Simulation summary

Q: What does r²SCAN+rVV10 give for thallium aluminum telluride (TlAl3Te5) (space group P21, #4)?
A: The calculated band gap is 1.36 eV.

Task: estimate the DFT-r2SCAN result for Pb2AlO6As (space group Pmn21, #31).
Answer: calculated band gap 3.35 eV

Task: estimate the DFT-r2SCAN result for ScAg2Ga (space group Fm-3m).
Answer: calculated band gap 0.00 eV

As measured, KClO3 (P21/m) has a band gap of 8.0 eV (reflection and photoemission yield spectra).
Task: estimate the DFT-r2SCAN result for high-pressure rhombohedral potassium chlorate.
Answer: calculated band gap 5.53 eV

Q: What does DFT-HSE06 give for NaMnF4 (space group P21/c)?
A: The calculated band gap is 3.94 eV.

Task: estimate the DFT-HSE06 result for N3S4Cl (space group P21/m, #11).
Answer: calculated band gap 2.35 eV

Task: estimate the DFT-r2SCAN result for the V-Co-Cu-Al compound VCoCuAl4 (space group P4/mmm, #123).
Answer: calculated band gap 0.00 eV

Task: estimate the vdW-DF3-opt2 result for AlAsTe3 (space group P21/m, #11).
Answer: calculated band gap 0.46 eV

Q: What does DFT-HSE06 give for Cs3RbBiH (space group Cmc21)?
A: The calculated band gap is 1.15 eV.

Q: What does DFT-HSE06 give for rubidium yttrium copper sulfide (RbY2CuS4) (space group Cmcm, #63)?
A: The calculated band gap is 1.93 eV.

Task: estimate the DD-RSH-CAM with spin-orbit coupling result for sodium barium selenide (Na2BaSe2) (space group P-3m1, #164).
Answer: calculated band gap 4.30 eV

Experimentally, Si3N4 (amorphous) has a band gap of 5.0 eV (298 K).
Q: What does DFT-HSE06 give for β-silicon nitride?
A: The calculated band gap is 5.77 eV.